At the r2SCAN level, Heusler TiNi2Ga (110) (film 6.2 angstroms in thickness) shows a workfunction of 4.2 eV.

According to r2SCAN, Mo1 Ru2 Si3 Zr3 (#38) has a volume of 16 A^3/atom.

According to HSE06, Ag3 Mn1 Se4 (100) (#121) (film 14.6 angstroms in thickness) has a magnetization M of 0.2 μB per atom.

At the PBEsol level, AgCuPS4 (I-4) shows a density of states N(E) averaged over approximately E_F ± 0.4 eV of 0.569 states/eV per atom.

According to HSE06, ordered Cd0.8Zn0.2S0.2Te0.8 (11-20) (#160) (film 6.6 angstroms in thickness) has an ionization energy of 5.9 eV.

At the PET-MAD-S 1.6 (machine-learned potential) level, Cu4 Ge2 Hf3 (#189) shows a formation energy per atom of -0.5 eV/atom.

At the OFR2 level, Cu1 Ge2 Mg2 Ni1 (010) (#72) (film 6.2 angstroms in thickness) shows a density of states N(E) averaged over approximately E_F ± 0.2 eV of 0.673 states/eV per atom.

At the HSE06 level, Cs1 K1 Pt1 Te2 (#44) shows an a-axis length of 4.028 Å, a unit-cell parameter b of 8.287 Å, a lattice parameter c of 10.90 Å, a D_calc of 5.682 g/cm³, an average nearest-neighbor distance of 3.059 Å and a mean Cs–neighbor distance (17 nearest neighbors) of 4.184 Å.

According to HSE06, a Lu-for-La substitution (LuLa) (next to 10 Ge and 2 Pt) in Ge3 La2 Pt1 (#25) (substitution level 1/8) has a substitution energy E_sub of 0.8 eV.

At the PBEsol level, a neutral vacant Ge site (VGe) (site 4 of 5) in ordered GeSe0.4Te0.6 (#8) (supercell size: 30 atoms, reference: pure elements) shows a formation energy of 0.6 eV.

At the HSE06 level, orthorhombic AgCNS shows a calculated width of the largest electronic gap close to E_F of 3.427 eV and a calculated HOMO-LUMO gap of 3.427 eV. Experiment gives AgCNS (C2/c) a band gap of 3.4 eV (powder, nanostructure, diffuse reflectance).

According to HSE12, Cr1 Ge2 (001) (#62) (film 4.1 angstroms in thickness) has a magnetization M of 1.3 μB per atom.